First-principles data

According to rVV10, HfTi3CN3 in P4/mmm has a density of electronic states g(E) within roughly 0.2 eV on either side of the Fermi level of 0.395 states/eV per atom. At the r2SCAN-L level, GaAlSc6O2 in Fmmm (-1.5% uniaxial strain along [010], other dimensions held) shows a density of electronic states g(E) within roughly 0.2 eV on either side of the Fermi level of 0.548 states/eV per atom. At the TASK level, BiCrO3 in Pm-3m (remark: not the ground state) shows a density of electronic states g(E) within roughly 0.2 eV on either side of the Fermi level of 0.024 states/eV per atom, a near-E_F spin polarization of 98.92 % and a maximum atom-resolved spin moment of 2.893 μ_B. In the lab, BiCrO3 (monoclinic distorted perovskite, C2/c) shows an ordered moment of 2.55 μB (powder, for Cr, neutron diffraction). According to HSE, HfNi3Si4 in Pm has a density of electronic states g(E) within roughly 0.2 eV on either side of the Fermi level of 0.258 states/eV per atom. According to MS-PBEl, B2 RuV in Pm-3m (at 4 GPa) has a density of electronic states g(E) within roughly 0.2 eV on either side of the Fermi level of 1.545 states/eV per atom and a mean Fermi speed of 3.269 10⁵ m/s. According to r²SCAN, BiCoSr2O6 in I4/m has a density of electronic states g(E) within roughly 0.2 eV on either side of the Fermi level of 0.034 states/eV per atom, a near-E_F spin polarization of 57.04 % and a maximum atom-resolved spin moment of 3.003 μ_B. According to AM05, RuCs2Cl5Br in I4mm (+1.5% uniaxial strain along [100], other dimensions held) has a density of electronic states g(E) within roughly 0.2 eV on either side of the Fermi level of 0.777 states/eV per atom, a near-E_F spin polarization of -99.99 % and a maximum atom-resolved spin moment of 1.414 μ_B. According to SCAN, PdCaP in P6_3/mmc (-1% biaxial strain in the (10-10) plane) has a density of electronic states g(E) within roughly 0.2 eV on either side of the Fermi level of 0.579 states/eV per atom.